Calculated properties

r2SCAN predicts that TaPbS2 (space group Cmcm) has a lattice parameter a of 3.365 Å, a lattice constant b of 5.816 Å, a c-axis length of 17.91 Å, a density ρ of 8.572 g/cc, a mean NN distance of 2.590 Å and a mean bond length at the S site for 3-fold coordination of 2.476 Å.

r2SCAN predicts that MgPt5Pd2 (space group C2/m) has a lattice parameter a of 5.531 Å, a lattice constant b of 5.531 Å and a c-axis length of 8.366 Å.

r2SCAN gives rhombohedral magnesium manganese indium selenide MgMnIn₄Se₈ (space group R3m, rhombohedral) (remark: not the ground state) a lattice parameter a of 8.027 Å and a c-axis length of 19.47 Å.

r2SCAN gives tetragonal intermetallic Ta₆CrRu (space group I4/mmm, tetragonal) a lattice parameter a of 4.492 Å, a c-axis length of 13.16 Å, a density ρ of 15.49 g/cc, a mean NN distance of 2.751 Å and a minimum interatomic distance of 2.727 Å.

r2SCAN gives Fe substituting for In in chalcopyrite CuInS2 (space group I-42d) (1 in 8) a lattice parameter a of 5.496 Å, a c-axis length of 11.03 Å, an average distance from the dopant site to its 4 nearest neighbors of 2.314 Å and a relative change in volume per atom of -1.819 %.

r2SCAN gives In_Hg in monoclinic Ag₂HgSnSTe₃ (space group Cm, monoclinic) (1 out of 4) a lattice parameter a of 8.894 Å, a lattice constant b of 9.009 Å, a c-axis length of 7.699 Å, an average distance from the dopant site to its 4 nearest neighbors of 2.774 Å and a relative change in volume per atom of 0.869 %.

r2SCAN predicts that rhombohedral iron zirconium germanide Fe₆ZrGe₄ (space group R-3m, rhombohedral) (remark: not the ground state) has a lattice parameter a of 5.086 Å, a c-axis length of 20.29 Å, a density ρ of 7.854 g/cc, a mean NN distance of 2.518 Å and a minimum interatomic distance of 2.490 Å. When Fe6ZrGe4 (R-3m) is measured, a = 5.076, c = 20.086 Å (powder X-ray diffraction).

r2SCAN predicts that In_Si in tetragonal lanthanum gold silicide LaAu₆Si₂ (space group P4/mmm, tetragonal) (1 out of 8) has a lattice parameter a of 4.492 Å, a c-axis length of 8.516 Å, an average distance from the dopant site to its 5 nearest neighbors of 2.691 Å and a relative change in volume per atom of 2.286 %.

r2SCAN predicts that orthorhombic intermetallic YPt₅Al₂ (space group Fmmm, orthorhombic) has a lattice parameter a of 5.789 Å, a lattice constant b of 5.791 Å, a c-axis length of 15.08 Å, a density ρ of 14.69 g/cc, a mean NN distance of 2.654 Å and a mean bond length at the Al site for 12-fold coordination of 2.694 Å.

r2SCAN gives orthorhombic intermetallic NbMo₅PtAg (space group Pmm2, orthorhombic) a lattice parameter a of 5.021 Å, a lattice constant b of 5.035 Å and a c-axis length of 5.039 Å.

r2SCAN gives ScCu4P2 (space group P42/mnm) a lattice parameter a of 7.084 Å and a c-axis length of 3.698 Å.

r2SCAN gives Nb substituting for Sn (site 1 of 3) in HfSn3O8 (space group Cm) (1 in 9) a lattice parameter a of 15.22 Å, a lattice constant b of 3.209 Å, a c-axis length of 10.69 Å, an average distance from the dopant site to its 6 nearest neighbors of 2.038 Å and a relative change in volume per atom of 0.728 %.

r2SCAN gives Co_Ga in NaCl-type gallium nitride (6.25% Co-doped) a lattice parameter a of 4.202 Å, an average distance from the dopant site to its 6 nearest neighbors of 2.059 Å and a relative change in volume per atom of -1.027 %.

r2SCAN gives K_Ba in orthorhombic barium lead tin oxide BaPbSn₂O₆ (space group Pmm2, orthorhombic) (1 out of 4) a lattice parameter a of 4.114 Å, a lattice constant b of 8.208 Å, a c-axis length of 4.111 Å, an average distance from the dopant site to its 12 nearest neighbors of 2.964 Å and a relative change in volume per atom of -0.335 %.

r2SCAN gives tetragonal intermetallic RuCo₂Ga₄ (space group I4/mmm, tetragonal) a lattice parameter a of 5.739 Å, a c-axis length of 5.823 Å, a density ρ of 8.619 g/cc, a mean NN distance of 2.497 Å and a mean bond length at the Ru site for 8-fold coordination of 2.497 Å.

r2SCAN gives Ta substituting for Y in Y3AlO (space group Pm-3m) (1 in 24) a lattice parameter a of 4.702 Å, an average distance from the dopant site to its 2 nearest neighbors of 2.309 Å and a relative change in volume per atom of -1.062 %.

r2SCAN gives Al substituting for Cd (site 3 of 3) in Cd3Ga2HfO8 (space group P1) (1 in 6) a lattice parameter a of 3.416 Å, a lattice constant b of 5.911 Å, a c-axis length of 9.047 Å, an average distance from the dopant site to its 4 nearest neighbors of 1.776 Å and a relative change in volume per atom of -1.666 %.

HSE06 gives tetragonal Sr₂MnSi₂O₇ (space group P-42₁m, tetragonal) a lattice parameter a of 8.141 Å and a c-axis length of 5.175 Å. As measured, it has a = 8.132, c = 5.159 Å (293 K, diffraction).

r2SCAN predicts that Y2NiGa (space group P4/mmm) has a lattice parameter a of 3.451 Å, a c-axis length of 7.048 Å, a density ρ of 6.058 g/cc, a mean NN distance of 2.976 Å and a mean bond length at the Ga site for 14-fold coordination of 3.251 Å.

r2SCAN predicts that Cu substituting for Pd in RuPt6Pd (space group P4/mmm) (1 in 4) has a lattice parameter a of 3.913 Å, a c-axis length of 7.786 Å, an average distance from the dopant site to its 12 nearest neighbors of 2.752 Å and a relative change in volume per atom of -0.601 %.

r2SCAN gives S_N (next to 4 Hf) in orthorhombic lanthanum copper hafnium nitride LaCuHf₂N₄ (space group Cmcm, orthorhombic) (1 out of 16) a lattice parameter a of 3.365 Å, a lattice constant b of 11.03 Å, a c-axis length of 11.23 Å, an average distance from the dopant site to its 4 nearest neighbors of 2.500 Å and a relative change in volume per atom of 2.795 %.

r2SCAN predicts that monoclinic strontium hafnium silicide SrHf₁₄Si₉ (space group Cm, monoclinic) (closely spaced impurity pair) has a lattice parameter a of 13.67 Å, a lattice constant b of 13.74 Å, a c-axis length of 9.663 Å and a closest separation of the Sr atom pair of 3.081 Å.

r2SCAN+D3(BJ) gives trigonal Ni₂SeS₃ (space group P-3m1, trigonal) a lattice parameter a of 6.783 Å, a c-axis length of 4.833 Å, a density ρ of 5.046 g/cc, a mean NN distance of 2.267 Å and a mean spacing of neighbouring layers of 4.833 Å.

r2SCAN gives As substituting for Sn in SnTe3 (space group P4/mmm) (1 in 8) a lattice parameter a of 4.467 Å, a c-axis length of 6.417 Å, an average distance from the dopant site to its 6 nearest neighbors of 3.087 Å and a relative change in volume per atom of -1.317 %.